lithium pertechnetate (space group P2_1/c, monoclinic)
functional: r²SCAN
volume: 13.9 Å³/atom

SmScFe2Si2 (space group P4/nmm, tetragonal), spin-restricted
functional: r²SCAN
volume: 17.0 Å³/atom

cuprous ferrite (space group P3m1, trigonal)
functional: r2SCAN+U
volume: 12.0 Å³/atom
experimental value: CuFeO2 (R-3m): volume = 11.41 Å³/atom (diffraction)

AuInMoS4 (space group P2, monoclinic)
functional: r2SCAN+rVV10
volume: 22.8 Å³/atom

MgW2MoN6 (space group R3m, rhombohedral)
functional: PBEsol
volume: 9.5 Å³/atom

Na2MnFe2(PO4)3 (space group C2/c, monoclinic)
functional: r2SCAN+U
volume: 11.1 Å³/atom

dinickel boride (space group Fm-3m, cubic)
functional: r²SCAN
volume: 9.3 Å³/atom
experimental value: Ni2B (I4/mcm): volume = 8.82 Å³/atom (diffraction)

Ti4Mo2Mn7 (space group R-3m, rhombohedral)
functional: r²SCAN
volume: 14.2 Å³/atom